Computed values

When Hf5NbC6 (C2/m) is calculated with MACE-MPA-0 (machine-learned potential), the formation energy is -0.96 eV per atom.
When a 2D form of Al<sub>3</sub>Ga<sub>5</sub>Te<sub>2</sub>Se<sub>2</sub>S<sub>4</sub> is calculated with MACE-MPA-0 (machine-learned potential), the formation energy is -0.62 eV per atom.
We ran DFT-PBEsol on Ni3Sn4 (C2/m) and found that its formation energy is -0.30 eV per atom. As measured, Ni3Sn4 (C2/m) has a formation enthalpy of -168 kJ/mol, or -0.249 eV per atom.
When a 2D form of HfSSe (P2/m) (1 layer thick) is calculated with DFT-PBEsol (remark: doubtful: it includes the strain energy of another functional's geometry), the formation energy is -1.45 eV per atom.
We ran DFT (LDA) on a 2D form of BiSb<sub>3</sub>Te<sub>6</sub> (Pm) (1 layer thick) (remark: doubtful: it includes the strain energy of another functional's geometry) and found that its formation energy is -0.08 eV per atom.
We ran DFT-PBE on trigonal Mg<sub>3</sub>Bi<sub>2</sub> and found that its formation energy is -0.21 eV per atom. As measured, Mg3Bi2 (P-3m1) has a formation enthalpy of -126.8 kJ/mol.
We ran DFT-PBE on ScInN<sub>2</sub> (P2/m) (remark: doubtful: it includes the strain energy of another functional's geometry) and found that its formation energy is -0.74 eV per atom.
We ran DFT-PBEsol on WMoIrCo<sub>2</sub>Cu<sub>3</sub> (Pm) and found that its formation energy is 0.13 eV per atom.
When MoSn<sub>2</sub> (P6<sub>2</sub>22) is calculated with vdW-DF-cx (remark: doubtful: it includes the strain energy of another functional's geometry), the formation energy is 0.19 eV per atom.
We ran PET-MAD-S 1.6 (machine-learned potential) on SrTa<sub>3</sub>C<sub>6</sub> (R3m) and found that its formation energy is -0.02 eV per atom.
When Fe2CoCu (Pmmm) is calculated with RPBE (remark: doubtful: it includes the strain energy of another functional's geometry), the formation energy is 0.19 eV per atom.
We ran DFT-r2SCAN on Hf<sub>2</sub>Sn<sub>2</sub>Te<sub>3</sub>SSe<sub>4</sub> (P1) and found that its formation energy is -0.63 eV per atom.
When Hf<sub>3</sub>ZrN<sub>4</sub> (Imm2) is calculated with SevenNet-0 (machine-learned potential), the formation energy is -1.74 eV per atom.
When AuHgTeI (Pmma) is calculated with PET-OMAD-S (machine-learned potential), the formation energy is -0.12 eV per atom.
We ran DFT-PBE on hexagonal WSi<sub>2</sub> (P6<sub>2</sub>22) and found that its formation energy is -0.27 eV per atom. Experiment gives WSi2 (MoSi2-type, C11b, I4/mmm) a formation enthalpy of -92 kJ/mol, or -0.318 eV/atom (298 K).
We ran DFT (LDA) on AgCrS2 (R3m) (remark: doubtful: it includes the strain energy of another functional's geometry) and found that its formation energy is -0.55 eV per atom.